Relaxed structures from a DFT study of Cu on Ge's site in GeO2 (P42/mnm)

They can include metastable forms and reference structures, such as a clean host or a free molecule. Learned potentials proposed many of the starting structures, and made any amorphous part.

A periodic cell (CuGe31O64, charge -1, net moment 2 μB), relaxed in DD-RSH-CAM with forces of up to 0.20 eV/Å left:
96
Lattice="0 8.8233 -5.7402 8.8233 0 -5.7402 -8.8233 0 -5.7402" pbc="T T T"
O 0.865 7.958 -15.735
O -1.365 7.46 -14.348
O 0.847 3.566 -12.919
O -0.854 5.263 -12.915
Ge -2.208 6.617 -12.918
Ge 2.203 6.62 -12.917
O -3.563 7.971 -12.915
O 0.849 7.974 -12.911
O 5.258 7.977 -12.919
O -1.357 3.056 -11.482
Ge -0.004 4.405 -11.482
O -3.058 5.766 -11.481
O 1.355 5.766 -11.481
O -5.77 7.469 -11.482
O -1.358 7.467 -11.482
O 3.057 7.469 -11.482
Ge -4.419 8.821 -11.482
Ge 2.201 2.203 -10.061
Ge 6.621 6.623 -10.061
O 0.85 7.974 -10.053
O -0.867 0.868 -9.994
Ge -2.183 2.183 -10.039
O -3.558 3.558 -10.048
O 0.846 3.565 -10.045
O 5.262 3.561 -10.045
O -5.267 5.268 -10.048
O -0.854 5.263 -10.049
O 3.56 5.264 -10.045
Ge -6.641 6.642 -10.039
Ge -2.208 6.617 -10.045
Ge 2.204 6.62 -10.046
O -3.563 7.971 -10.049
O 5.258 7.977 -10.045
Ge -0.001 0.001 -8.628
O -3.071 1.362 -8.602
O 1.364 1.365 -8.608
O 5.752 1.361 -8.621
O -5.767 3.058 -8.608
O -1.362 3.071 -8.601
O 3.056 3.058 -8.616
O 7.463 3.072 -8.622
Ge -4.412 4.413 -8.615
Ge -0.001 4.412 -8.612
Ge 4.411 4.412 -8.608
O -7.463 5.754 -8.602
O -3.057 5.767 -8.608
O 1.36 5.753 -8.622
O 5.766 5.767 -8.616
O -5.754 7.464 -8.601
O -1.365 7.46 -8.616
O 3.07 7.464 -8.622
O -5.259 0.849 -7.179
O -0.85 0.851 -7.171
O 3.561 0.854 -7.175
Ge -6.622 2.203 -7.163
Ge -2.205 2.205 -7.177
Ge 2.207 2.208 -7.178
Ge 6.64 2.183 -7.185
O -3.561 3.561 -7.178
O 0.853 3.563 -7.175
O 5.266 3.557 -7.175
O -5.263 5.264 -7.178
O -0.848 5.26 -7.179
O 3.556 5.268 -7.176
Ge -2.202 6.623 -7.163
Ge 2.182 6.642 -7.185
O 0.865 7.957 -7.229
Ge 0 0.001 -5.741
Ge 4.418 0.005 -5.742
O -7.442 1.382 -5.742
O -3.058 1.356 -5.741
O 1.358 1.359 -5.742
O 5.769 1.357 -5.742
O -5.751 3.074 -5.742
O -1.356 3.059 -5.741
O 3.057 3.059 -5.741
Ge -4.412 4.413 -5.742
Ge 0.003 4.42 -5.742
Ge 4.411 4.413 -5.742
O -3.073 5.751 -5.742
O 1.355 5.77 -5.742
O -1.382 7.443 -5.742
O -5.259 0.848 -4.305
O -0.851 0.852 -4.313
O 3.562 0.855 -4.309
Ge -2.205 2.205 -4.305
Ge 2.206 2.208 -4.304
O 0.853 3.563 -4.309
O -0.848 5.26 -4.304
Ge -4.412 0.001 -2.872
Ge -0.001 0.001 -2.855
Ge 4.411 0.001 -2.872
O 1.364 1.365 -2.875
Ge 0 4.413 -2.871
O -0.867 0.868 -1.49
Cu -0.001 0.001 -0.002

A periodic cell (CuGe31O64, charge -2, net moment 1 μB), relaxed in DD-RSH-CAM:
96
Lattice="0 8.8233 -5.7402 8.8233 0 -5.7402 -8.8233 0 -5.7402" pbc="T T T"
O 0.882 7.936 -15.687
O -1.376 7.45 -14.35
Ge -0.003 8.822 -14.381
O 0.846 3.575 -12.924
O -0.86 5.261 -12.915
Ge -2.209 6.616 -12.925
Ge 2.203 6.616 -12.918
O -3.565 7.965 -12.915
O 0.846 7.971 -12.907
O 5.243 7.972 -12.924
O -1.353 3.052 -11.484
Ge -0.009 4.399 -11.483
O -3.058 5.767 -11.484
O 1.351 5.762 -11.484
O -5.775 7.474 -11.484
O -1.363 7.463 -11.484
O 3.056 7.468 -11.484
Ge -4.427 8.817 -11.484
Ge -0.004 8.822 -11.484
Ge 2.219 2.221 -10.061
O -3.56 3.555 -10.053
O -5.27 5.266 -10.053
O -0.86 5.261 -10.053
Ge 2.203 6.616 -10.051
Ge 6.597 6.599 -10.061
O -3.565 7.965 -10.053
O 0.847 7.971 -10.06
Ge -2.171 2.167 -10.037
O 0.846 3.575 -10.043
O 5.262 3.555 -10.036
O 3.554 5.266 -10.037
Ge -2.21 6.616 -10.043
Ge -6.659 6.654 -10.037
O 5.243 7.971 -10.043
O -0.888 0.885 -9.947
O -3.084 1.364 -8.599
O 1.37 1.371 -8.61
O 5.74 1.365 -8.629
O -5.763 3.064 -8.615
O -1.37 3.08 -8.599
O 3.061 3.064 -8.613
O 7.453 3.08 -8.629
Ge -4.415 4.41 -8.621
Ge -0.003 4.411 -8.614
Ge 4.408 4.41 -8.607
O -7.461 5.741 -8.598
O 1.363 5.741 -8.629
O -3.068 5.757 -8.614
O 5.755 5.757 -8.613
O -5.746 7.457 -8.599
O -1.377 7.45 -8.618
O 3.076 7.456 -8.629
Ge -4.415 8.822 -8.614
Ge -0.004 8.822 -8.587
Ge 4.408 8.822 -8.614
O 0.881 7.936 -7.281
O -5.25 0.85 -7.185
O -0.854 0.849 -7.167
O 3.558 0.856 -7.175
Ge -6.604 2.222 -7.166
Ge -2.21 2.205 -7.178
Ge 2.202 2.204 -7.184
Ge 6.652 2.167 -7.19
O -3.561 3.555 -7.191
O 0.853 3.56 -7.175
O 5.263 3.555 -7.175
O -0.853 5.246 -7.184
O -5.269 5.266 -7.192
O 3.553 5.266 -7.175
Ge -2.226 6.599 -7.166
Ge 2.164 6.654 -7.19
Ge 4.419 0.004 -5.744
O 5.768 1.347 -5.743
O -3.063 1.353 -5.744
O 1.356 1.357 -5.744
O -7.363 1.462 -5.744
O -5.713 3.114 -5.744
O -1.358 3.059 -5.744
O 3.051 3.054 -5.744
Ge -4.415 4.41 -5.744
Ge 0.002 4.421 -5.744
Ge 4.408 4.41 -5.743
O -3.117 5.707 -5.744
O 1.346 5.769 -5.744
O -1.468 7.359 -5.744
Cu -0.003 8.822 -5.744
O -5.25 0.849 -4.304
O -0.854 0.85 -4.321
O 3.558 0.856 -4.313
Ge -2.21 2.205 -4.311
Ge 2.202 2.204 -4.303
O 0.853 3.56 -4.313
O -0.853 5.246 -4.304
O 1.369 1.371 -2.877
Ge -0.004 4.41 -2.874
O -0.889 0.885 -1.542

A periodic cell (CuGe31O64, charge +1, net moment 2 μB), relaxed in HSE06 with forces of up to 0.14 eV/Å left:
96
Lattice="0 8.8233 -5.7402 8.8233 0 -5.7402 -8.8233 0 -5.7402" pbc="T T T"
Cu 0.003 8.821 -17.215
O 0.878 7.946 -15.744
O -1.332 7.476 -14.358
O 0.856 3.561 -12.922
O -0.856 5.266 -12.92
Ge -2.207 6.619 -12.914
Ge 2.196 6.628 -12.921
O -3.554 7.97 -12.913
O 0.831 7.993 -12.924
O 5.262 7.968 -12.922
O 1.368 1.372 -11.479
O -1.352 3.052 -11.498
Ge 0.005 4.416 -11.485
Ge 4.41 4.413 -11.481
O -3.066 5.758 -11.481
O 1.355 5.762 -11.496
O 5.755 5.758 -11.481
O -5.772 7.472 -11.465
O -1.354 7.471 -11.481
O 3.062 7.469 -11.496
O 7.452 7.456 -11.479
Ge 4.407 8.819 -11.485
Ge 2.2 2.216 -10.05
O -3.548 3.548 -10.051
O 3.551 5.272 -10.058
Ge -6.519 6.519 -10.052
Ge 2.221 6.603 -10.059
Ge 6.607 6.623 -10.05
O 0.878 7.946 -10.081
O -0.869 0.87 -9.991
Ge -2.194 2.194 -10.039
O 0.847 3.559 -10.048
O 5.26 3.564 -10.033
O -5.235 5.235 -10.035
O -0.855 5.271 -10.049
Ge -2.206 6.617 -10.047
O -3.559 7.968 -10.042
O 5.264 7.977 -10.048
Ge 0.072 8.751 -8.66
Ge -0.079 0.079 -8.555
O 1.347 1.332 -8.618
O -3.068 1.358 -8.6
O 5.768 1.357 -8.598
O -5.76 3.05 -8.611
O -1.358 3.068 -8.6
O 3.049 3.065 -8.611
O 7.467 3.055 -8.598
Ge -4.382 4.383 -8.595
Ge -0.001 4.413 -8.611
Ge 4.382 4.441 -8.627
O -7.47 5.775 -8.628
O -3.05 5.76 -8.611
O 1.357 5.757 -8.622
O 5.759 5.775 -8.611
O -5.775 7.47 -8.628
O -1.35 7.492 -8.603
O 3.067 7.467 -8.622
O -5.266 0.848 -7.174
O 3.557 0.856 -7.18
Ge -6.609 2.201 -7.17
Ge -2.224 2.224 -7.163
Ge 2.205 2.207 -7.174
Ge 6.523 2.3 -7.173
O -3.554 3.554 -7.163
O 0.853 3.554 -7.173
O 5.237 3.587 -7.188
O -5.263 5.263 -7.19
O -0.848 5.266 -7.174
O 3.547 5.276 -7.171
Ge -2.201 6.609 -7.171
Ge 2.193 6.631 -7.184
O 0.869 7.954 -7.227
O -0.881 0.881 -7.136
O 5.772 1.352 -5.757
Ge -4.408 0.007 -5.737
Ge -0.001 0.001 -5.739
O -3.065 1.357 -5.726
O 1.352 1.354 -5.74
O -5.758 3.068 -5.741
O -1.357 3.065 -5.726
O 3.065 3.066 -5.741
Ge -0.007 4.408 -5.737
Ge 4.413 4.411 -5.742
O 1.352 5.772 -5.724
O -0.834 0.834 -4.298
O -5.265 0.856 -4.3
O 3.552 0.855 -4.308
Ge -2.199 2.199 -4.301
Ge 2.206 2.206 -4.307
O 0.855 3.559 -4.302
O -0.856 5.265 -4.3
Ge -4.412 0.002 -2.871
Ge 4.411 0.001 -2.871
O 1.331 1.349 -2.862
Ge -0.001 4.413 -2.871
O -0.884 0.885 -1.487

A periodic cell (CuGe31O64, net moment 3 μB), relaxed in HSE06 with forces of up to 0.15 eV/Å left:
96
Lattice="0 8.8233 -5.7402 8.8233 0 -5.7402 -8.8233 0 -5.7402" pbc="T T T"
O 0.875 7.949 -15.725
Ge 0.007 4.42 -14.349
O -1.36 7.465 -14.344
Ge 4.404 8.817 -14.349
O 0.85 3.558 -12.918
O -0.861 5.26 -12.913
Ge -2.214 6.62 -12.919
Ge 2.208 6.615 -12.919
O -3.561 7.97 -12.914
O 0.851 7.973 -12.916
O 5.265 7.974 -12.918
O 1.37 1.38 -11.484
O -1.357 3.054 -11.494
Ge -4.442 4.442 -11.463
Ge 0.004 4.414 -11.481
O -3.071 5.768 -11.48
O 1.361 5.754 -11.489
O -5.768 7.473 -11.48
O -1.355 7.472 -11.485
O 3.07 7.463 -11.49
O 7.444 7.454 -11.484
Cu -8.796 8.797 -11.459
Ge -4.42 8.821 -11.48
Ge 4.41 8.82 -11.48
O -3.561 3.561 -10.053
O 3.559 5.265 -10.063
Ge 2.225 6.599 -10.056
O 0.878 7.945 -10.089
O -0.864 0.864 -9.996
Ge -2.182 2.182 -10.038
Ge 2.198 2.203 -10.048
O 0.846 3.559 -10.047
O 5.269 3.555 -10.034
O -5.273 5.274 -10.03
O -0.858 5.274 -10.049
Ge -6.634 6.635 -10.042
Ge -2.209 6.625 -10.049
Ge 6.621 6.625 -10.048
O -3.555 7.974 -10.044
O 5.265 7.977 -10.047
Ge 0.076 8.747 -8.663
Ge -0.003 0.003 -8.623
O -3.071 1.357 -8.606
O 1.359 1.36 -8.604
O 5.769 1.358 -8.597
O -5.771 3.052 -8.61
O -1.357 3.071 -8.606
O 3.06 3.072 -8.614
O 7.466 3.054 -8.597
Ge -4.404 4.405 -8.608
Ge -0.001 4.412 -8.614
Ge 4.386 4.438 -8.623
O -7.464 5.752 -8.602
O -3.051 5.772 -8.61
O 1.357 5.753 -8.627
O 5.752 5.764 -8.614
O -5.752 7.465 -8.602
O -1.35 7.493 -8.604
O 3.071 7.467 -8.627
O -5.264 0.855 -7.18
O -0.855 0.855 -7.176
O 3.564 0.862 -7.173
Ge -6.61 2.204 -7.164
Ge -2.203 2.204 -7.174
Ge 2.204 2.214 -7.179
Ge 6.517 2.307 -7.172
O -3.549 3.55 -7.179
O 0.854 3.562 -7.174
O 5.23 3.593 -7.173
O -5.259 5.26 -7.179
O -0.854 5.265 -7.18
O 3.544 5.28 -7.175
Ge -2.203 6.611 -7.163
Ge 2.194 6.63 -7.185
O 0.876 7.947 -7.236
Ge -0.004 0.005 -5.759
O 5.77 1.357 -5.754
O -3.057 1.346 -5.736
O 1.352 1.355 -5.745
O -5.75 3.068 -5.736
O -1.346 3.057 -5.736
O 3.055 3.071 -5.74
Ge -4.398 4.399 -5.749
Ge 0.002 4.42 -5.74
O -3.068 5.751 -5.736
O 1.351 5.768 -5.74
O -0.834 0.835 -4.303
O -5.259 0.856 -4.3
O 3.55 0.859 -4.309
Ge -2.194 2.195 -4.307
Ge 2.199 2.209 -4.309
O 0.85 3.555 -4.303
O -0.856 5.26 -4.3
Ge 4.412 0.002 -2.873
O 1.33 1.351 -2.863
O -0.879 0.879 -1.481

A periodic cell (CuGe31O64, charge +1), relaxed in DD-RSH-CAM with forces of up to 0.22 eV/Å left:
96
Lattice="0 8.8233 -5.7402 8.8233 0 -5.7402 -8.8233 0 -5.7402" pbc="T T T"
O 0.84 7.984 -15.782
O 1.35 5.779 -14.357
O 3.045 7.472 -14.357
O -1.352 7.472 -14.344
O 0.852 3.559 -12.916
O -0.851 5.261 -12.917
Ge -2.207 6.618 -12.907
Ge 2.202 6.621 -12.913
O -3.564 7.974 -12.917
O 0.853 7.971 -12.912
O 5.265 7.973 -12.916
O 1.332 1.335 -11.481
O -1.359 3.054 -11.481
Ge 0 4.415 -11.481
O -3.061 5.765 -11.481
O 1.355 5.767 -11.48
O 5.799 5.801 -11.481
O -5.77 7.466 -11.481
O -1.355 7.47 -11.481
O 3.057 7.468 -11.481
Ge -2.233 2.233 -10.052
O 5.258 3.566 -10.051
O 3.563 5.26 -10.051
Ge -6.592 6.592 -10.053
Ge -2.207 6.618 -10.054
O -0.84 0.839 -10.044
Ge 2.203 2.205 -10.017
O -3.566 3.567 -10.046
O 0.85 3.559 -10.045
O -5.259 5.259 -10.045
O -0.851 5.261 -10.044
Ge 2.202 6.621 -10.048
Ge 6.618 6.621 -10.017
O -3.564 7.974 -10.044
O 0.852 7.971 -10.049
O 5.265 7.973 -10.045
Ge -0.001 0.001 -8.589
O -3.047 1.352 -8.617
O 1.351 1.353 -8.604
O -1.352 3.047 -8.617
O -5.766 3.059 -8.619
O 3.057 3.059 -8.604
Ge -4.412 4.412 -8.607
Ge -0.001 4.413 -8.611
Ge 4.411 4.413 -8.613
O -3.059 5.766 -8.618
O 1.35 5.779 -8.604
O 5.764 5.767 -8.603
O -1.352 7.472 -8.618
O 3.044 7.473 -8.604
O -5.267 0.853 -7.176
O -0.854 0.854 -7.172
O 3.562 0.851 -7.177
Ge -6.62 2.205 -7.205
Ge -2.204 2.204 -7.175
Ge 2.205 2.207 -7.168
Ge 6.59 2.233 -7.169
O -3.565 3.565 -7.17
O 0.85 3.564 -7.177
O 5.258 3.566 -7.176
O -5.261 5.26 -7.171
O -0.853 5.267 -7.176
O 3.563 5.26 -7.176
Ge -2.205 6.62 -7.205
Ge 2.231 6.592 -7.168
O 0.838 7.986 -7.177
Ge -4.409 0.002 -5.741
Ge -0.001 0.001 -5.741
Ge 4.408 0 -5.741
O -3.059 1.358 -5.741
O 1.353 1.355 -5.741
O 5.769 1.36 -5.741
O -5.801 3.024 -5.74
O -1.357 3.058 -5.741
O 3.059 3.06 -5.741
Ge -4.413 4.413 -5.741
Ge -0.002 4.41 -5.741
Ge 4.41 4.413 -5.741
O 1.357 5.771 -5.741
O -1.334 7.49 -5.741
O -5.267 0.853 -4.305
O -0.854 0.854 -4.31
O 3.562 0.851 -4.304
Ge -2.204 2.204 -4.308
Ge 2.205 2.207 -4.314
O 0.849 3.565 -4.304
O -0.853 5.266 -4.305
Ge -4.413 0.001 -2.871
Ge -0.001 0.001 -2.893
Ge 4.411 0.001 -2.87
O -3.047 1.352 -2.865
O 1.351 1.353 -2.877
O -1.351 3.046 -2.865
Ge -0.001 4.413 -2.87
O -0.842 0.841 -1.439
Cu -0.001 0.001 0

A periodic cell (CuGe31O64, charge +1, net moment 2 μB), relaxed in DD-RSH-CAM:
96
Lattice="0 8.8233 -5.7402 8.8233 0 -5.7402 -8.8233 0 -5.7402" pbc="T T T"
Cu 0.002 8.821 -17.216
O 0.877 7.947 -15.739
O -1.335 7.476 -14.361
O 0.849 3.558 -12.922
O -0.853 5.266 -12.921
Ge -2.209 6.62 -12.916
Ge 2.201 6.622 -12.925
O -3.558 7.975 -12.912
O 0.829 7.995 -12.925
O 5.266 7.975 -12.922
O 1.363 1.365 -11.479
O -1.357 3.047 -11.5
Ge 0.004 4.417 -11.487
Ge 4.41 4.413 -11.481
O -3.061 5.763 -11.481
O 1.36 5.764 -11.497
O -5.777 7.467 -11.462
O -1.357 7.468 -11.481
O 3.059 7.464 -11.497
O 7.458 7.46 -11.479
Ge 4.406 8.819 -11.487
Ge 2.199 2.219 -10.055
O -3.55 3.55 -10.05
O 3.555 5.268 -10.056
Ge 2.224 6.6 -10.058
Ge 6.605 6.625 -10.055
O 0.88 7.944 -10.092
O -0.862 0.862 -9.996
Ge -2.194 2.194 -10.038
O 0.841 3.562 -10.05
O 5.253 3.57 -10.034
O -5.228 5.228 -10.037
O -0.85 5.267 -10.05
Ge -6.504 6.504 -10.049
Ge -2.205 6.616 -10.045
O -3.559 7.972 -10.04
O 5.261 7.983 -10.05
Ge 0.085 8.739 -8.678
O 1.347 1.335 -8.621
O -3.066 1.362 -8.6
O 5.769 1.362 -8.596
O -5.763 3.044 -8.608
O -1.362 3.066 -8.6
O 3.043 3.061 -8.614
O 7.462 3.054 -8.596
Ge -4.384 4.384 -8.596
Ge -0.001 4.413 -8.611
Ge 4.383 4.441 -8.626
O -7.465 5.774 -8.628
O -3.044 5.763 -8.608
O 1.36 5.759 -8.622
O 5.762 5.781 -8.614
O -5.774 7.465 -8.628
O -1.349 7.489 -8.6
O 3.064 7.463 -8.622
Ge -0.09 0.09 -8.54
O -5.263 0.842 -7.171
O 3.557 0.853 -7.181
Ge -6.606 2.2 -7.166
Ge -2.226 2.226 -7.163
Ge 2.204 2.209 -7.176
Ge 6.506 2.317 -7.175
O -3.558 3.558 -7.165
O 0.849 3.558 -7.172
O 5.228 3.595 -7.185
O -5.256 5.256 -7.189
O -0.842 5.264 -7.171
O 3.549 5.274 -7.172
Ge -2.2 6.606 -7.167
Ge 2.193 6.631 -7.184
O 0.861 7.963 -7.223
O -0.883 0.883 -7.126
O 5.776 1.357 -5.76
Ge -4.407 0.006 -5.735
Ge -0.001 0.001 -5.739
O -3.062 1.363 -5.725
O 1.356 1.357 -5.74
O -5.76 3.066 -5.741
O -1.362 3.062 -5.725
O 3.06 3.062 -5.741
Ge -0.006 4.407 -5.735
Ge 4.412 4.412 -5.742
O -3.066 5.76 -5.741
O 1.356 5.777 -5.722
O -0.831 0.831 -4.297
O -5.267 0.85 -4.3
O 3.557 0.85 -4.31
Ge -2.203 2.204 -4.298
Ge 2.208 2.205 -4.305
O 0.851 3.559 -4.3
O -0.85 5.267 -4.3
Ge -4.412 0.001 -2.871
Ge 4.411 0.001 -2.87
O 1.334 1.349 -2.859
Ge -0.001 4.413 -2.871
O -0.884 0.884 -1.493

A periodic cell (CuGe31O64, net moment 1 μB), relaxed in DD-RSH-CAM with forces of up to 0.21 eV/Å left:
96
Lattice="0 8.8233 -5.7402 8.8233 0 -5.7402 -8.8233 0 -5.7402" pbc="T T T"
O 0.878 7.945 -15.74
O -1.336 7.475 -14.361
O 0.849 3.567 -12.922
O -0.849 5.268 -12.921
Ge -2.202 6.617 -12.915
Ge 2.197 6.627 -12.917
O -3.556 7.971 -12.915
O 0.829 7.995 -12.919
O 5.257 7.974 -12.922
O -1.352 3.052 -11.484
Ge -0.003 4.406 -11.484
Ge 4.399 4.425 -11.475
O -3.052 5.757 -11.482
O 1.348 5.772 -11.488
O -5.773 7.463 -11.467
O -1.356 7.467 -11.479
O 3.051 7.476 -11.487
Ge 2.202 2.216 -10.062
O -5.226 5.226 -10.051
Ge 6.608 6.622 -10.062
O -3.566 7.968 -10.05
O -0.869 0.87 -9.993
Ge -2.194 2.195 -10.039
O -3.547 3.547 -10.048
O 0.848 3.563 -10.044
O 5.255 3.569 -10.043
O -0.852 5.261 -10.05
O 3.552 5.272 -10.044
Ge -6.509 6.51 -10.05
Ge -2.205 6.612 -10.043
Ge 2.202 6.622 -10.049
O 0.85 7.974 -10.048
O 5.26 7.976 -10.044
O 1.349 1.336 -8.62
O -3.067 1.362 -8.597
O 5.753 1.364 -8.622
O -5.756 3.056 -8.609
O -1.362 3.067 -8.597
O 3.047 3.051 -8.614
O 7.459 3.071 -8.622
Ge -4.387 4.387 -8.599
Ge 0 4.414 -8.61
Ge 4.404 4.42 -8.615
O -7.459 5.769 -8.627
O -3.056 5.756 -8.609
O 1.356 5.759 -8.618
O 5.773 5.777 -8.614
O -5.768 7.459 -8.627
O -1.363 7.461 -8.618
O 3.065 7.468 -8.618
Ge 0.001 8.822 -8.603
Ge -0.082 0.082 -8.549
O -5.263 0.844 -7.175
O 3.556 0.849 -7.181
Ge -6.622 2.201 -7.173
Ge -2.227 2.227 -7.167
Ge 2.207 2.203 -7.175
Ge 6.631 2.193 -7.183
O -3.563 3.563 -7.163
O 0.853 3.556 -7.175
O 5.269 3.555 -7.192
O -5.265 5.265 -7.189
O -0.844 5.264 -7.175
O 3.562 5.262 -7.17
Ge -2.201 6.622 -7.173
Ge 2.182 6.642 -7.186
O 0.857 7.967 -7.225
O -0.878 0.879 -7.13
Cu 8.783 0.041 -5.787
Ge 4.441 4.383 -5.761
Ge -4.41 0.005 -5.742
Ge 0.001 -0.001 -5.721
Ge 4.417 0.003 -5.744
O -7.446 1.372 -5.739
O -3.068 1.366 -5.734
O 1.357 1.356 -5.739
O 5.772 1.353 -5.743
O -5.758 3.073 -5.746
O -1.365 3.069 -5.734
O 3.067 3.052 -5.742
Ge -0.004 4.41 -5.742
O -3.073 5.759 -5.747
O 1.361 5.773 -5.727
O -1.372 7.447 -5.739
O -5.265 0.848 -4.305
O -0.851 0.851 -4.307
O 3.563 0.853 -4.309
Ge -2.211 2.211 -4.305
Ge 2.211 2.205 -4.303
O 0.856 3.567 -4.31
O -0.847 5.265 -4.305
Ge -4.404 0.007 -2.874
Ge 4.41 0.001 -2.87
O 1.363 1.363 -2.878
Ge -0.007 4.405 -2.874
O -0.876 0.877 -1.501
